Calculated properties

- CaSe in P63/mmc: HSE06 volume 27 Å³/atom
- pyrite-type PbO2: SevenNet-0 (machine-learned potential) volume 14 Å³/atom; vs experiment: PbO2 (P42/mnm): volume 13.88 Å³/atom (diffraction)
- SrMgAl3Si in P3m1: r2SCAN volume 22 Å³/atom
- Zn4Se5O3 in P-43m: PBEsol volume 16 Å³/atom
- Ba5Se2S2Te in Immm: PBEsol volume 35 Å³/atom
- ScTi3Co4Ni4 in Cm: SevenNet-l3i5 (machine-learned potential) volume 13 Å³/atom
- LiSH in Ama2: SevenNet-l3i5 (machine-learned potential) volume 16 Å³/atom; vs experiment: volume 15.90 Å³/atom (diffraction)
- YZrAs in P4/nmm: PET-OMAD-S (machine-learned potential) volume 22 Å³/atom